formula & symmetry & system & functional & K$_{0}$ [GPa] & measured \\
\hline
TaW & Imma & - & GGA-PBE & 246 & - \\
YInN$_{2}$ & C2/m, #12 & - & SevenNet-0 (machine-learned potential) & 150 & - \\
Al$_{3}$AsSb$_{2}$ & Imm2, #44 & - & GGA-PBEsol & 59 & - \\
Ru4GeSi & P-6 & - & PET-OMat-S (machine-learned potential) & 220 & - \\
rock-salt tin monosulfide & Fm-3m, #225 & - & vdW-DF2 & 47 & SnS (gamma): bulk modulus 86 GPa \\
MgCdGa$_{4}$O$_{8}$ & F-43m, #216 & - & GGA-PBE & 158 & - \\
CdZnSe2 & P-4m2 & - & GGA-PBE & 50 & - \\
titanium orthosilicate & Cmmm, #65 & - & MACE-MPA-0 (machine-learned potential) & 248 & - \\
TiV$_{2}$NbSi$_{8}$ & Pmm2, #25 & - & MACE-MPA-0 (machine-learned potential) & 145 & - \\
Mg$_{3}$Zn$_{2}$Se$_{5}$ & I4/mmm, #139 & - & GGA-PBEsol & 71 & - \\
CrC & Fm-3m & - & GGA-PBE & 241 & - \\
In$_{5}$GaN$_{6}$ & P3m1, #156 & - & GGA-PBEsol & 141 & - \\
In4AlGa3N7As & Pm & - & PET-MAD-S 1.6 (machine-learned potential) & 143 & - \\
SrZrO$_{2}$Se & P4/mmm, #123 & - & GGA-PBE & 100 & - \\
Ga$_{4}$SbP$_{3}$ & P-43m, #215 & constrained to the Al$_{4}$SbP$_{3}$ lattice & PET-OMAD-S (machine-learned potential) & 64 & - \\
SnSi$_{3}$CGe$_{3}$ & Cm, #8 & - & PET-MAD-S 1.6 (machine-learned potential) & 87 & - \\
MoNiP$_{2}$ & P-3m1, #164 & - & PET-OMat-S (machine-learned potential) & 187 & - \\
Ga$_{2}$PAs & P3m1, #156 & constrained to the In$_{2}$PAs lattice & GFN1-xTB (tight binding) & 28 & - \\
Ga$_{3}$SbBi$_{2}$ & P3m1, #156 & - & PET-OMAD-S (machine-learned potential) & 43 & - \\
MgZnSc$_{4}$O$_{8}$ & F-43m, #216 & - & GGA-PBEsol & 158 & - \\
Pd4GeSi3 & Pm & - & PET-OMat-S (machine-learned potential) & 137 & - \\
copper aluminum oxide & P3m1, #156 & - & MACE-MPA-0 (machine-learned potential) & 91 & CuAlO2 (R-3m): bulk modulus 200 GPa (high-pressure X-ray diffraction) \\
BaSrGe2O6 & P4/mmm & - & GGA-PBE & 147 & - \\
Zn$_{3}$HgS$_{2}$Se$_{2}$ & Cm, #8 & - & Stillinger-Weber (force field) & 78 & - \\
rhodium & Fm-3m, #225 & - & DFT-LDA & 313 & bulk modulus 280 GPa (fcc, 298 K, annealed) \\
silicon & C2/m, #12 & - & DFT-LDA & 88 & Si (diamond, Fd-3m): bulk modulus 98 GPa \\
HfGeSi4N8 & R3m & - & GFN1-xTB (tight binding) & 203 & - \\
PtCo$_{3}$GeSi$_{3}$ & Pm, #6 & - & PET-OMat-S (machine-learned potential) & 175 & - \\
MnPtPd$_{2}$Fe$_{4}$ & Pmmm, #47 & - & MACE-MPA-0 (machine-learned potential) & 154 & - \\
aluminum arsenide & Pa-3, #205 & - & MACE-MPA-0 (machine-learned potential) & 62 & AlAs (zincblende, F-43m): bulk modulus 77 GPa \\
LaYGa$_{2}$O$_{6}$ & P4/mmm, #123 & - & GGA-PBE & 179 & - \\
HfWC$_{2}$ & P4/mmm, #123 & - & PET-OMAD-S (machine-learned potential) & 293 & - \\